Simulation summary

r²SCAN predicts that Nb$_2$Cu$_5$Al [#47] has a mass density of 7.919 g/cm³, a ⟨d$_{NN}$⟩ of 2.672 Å, a unit-cell edge length a of 3.746 Å, a lattice parameter b of 3.830 Å, a lattice parameter c of 7.755 Å and an average distance from the Cu site to its 12 nearest neighbors of 2.701 Å. r²SCAN predicts that MgCd$_4$Zn$_3$S$_8$ [#156] (+0.8% strain applied along the [0001] axis) has a theoretical smallest valence-to-conduction band gap at the same k-point of 1.723 eV. rMS-RPBEl gives Mo$_7$Ru [#229] a mean atomic volume of 15.4 Å³ per atom. r²SCAN+D3(BJ) gives Zr$_3$S$_3$Se$_2$Te [#156] (biaxial ε$_∥$ = -1.6%, (0001) plane) a unit-cell edge length a of 3.690 Å, a lattice parameter c of 18.54 Å, a mass density of 4.979 g/cm³, a ⟨d$_{NN}$⟩ of 2.630 Å, a minimum first-shell coordination distance d$_{min}$ of Se of 2.644 Å and a maximum first-shell Se–neighbour separation r$_{max}$ of 2.687 Å. PBEsol predicts that CuInW$_2$S$_8$ [#15] has a heat of formation of -0.38 eV/atom. vdW-DF3-opt2 predicts that KTlGe2H6 [Pm] has a heat of formation of 0.00 eV/atom. r²SCAN gives Pt$_5$Au [#65] a mean atomic volume of 15.7 Å³ per atom. PET-OMat-S (machine-learned potential) gives V3Si5C8 [P3m1] a lowest ω$_{opt}$(Γ) (< 0 if imaginary) of 60.72 cm-1. r²SCAN predicts that Ti$_2$NbMoS$_8$ [#25] has a D(E) averaged from about 0.4 eV below to about 0.4 eV above E$_F$ of 0.373 states/eV per atom. PBEsol gives MgBeHg$_4$Se$_6$ [#156] a heat of formation of -0.40 eV/atom. optPBE-vdW gives Np$_2$Rh$_2$Zn [#127] a D(E) averaged from about 0.2 eV below to about 0.2 eV above E$_F$ of 2.557 states/eV per atom, a spin polarization P close to the Fermi level of 73.72 % and a maximum spin magnetic moment on a single atom of 3.554 μ_B. vdW-DF2 gives C30H15IN9 [P1] a mean atomic volume of 12.5 Å³ per atom. In the lab, C30H15IN9 (P1) shows a volume of 12.37 Å³/atom (298 K, diffraction). SevenNet-l3i5 (machine-learned potential) predicts that RuCoAg2Al6 [P3m1] (-2.4% biaxial strain in the (10-10) plane) has a mean atomic volume of 15.7 Å³ per atom. HSE06 gives Pb$_4$Sn$_2$S$_3$Se$_3$ [#8] (biaxial ε$_∥$ = -1%, (100) plane) a theoretical smallest valence-to-conduction band gap at the same k-point of 0.574 eV, an energy relative to the unstrained structure of 1.034 meV/atom and an average in-plane normal stress (+ tensile, − compressive) of -0.592 GPa. PBEsol gives V$_5$Cu [#123] (in the unit cell of Nb$_5$Cu) a D(E) averaged from about 0.2 eV below to about 0.2 eV above E$_F$ of 1.602 states/eV per atom. PBEsol gives Ti2Sn [P63/mmc] (-1.2% biaxial strain in the (10-10) plane) a mean atomic volume of 17.4 Å³ per atom. When unstrained Ti2Sn (P63/mmc) is measured, the volume is 17.81 Å³/atom (diffraction).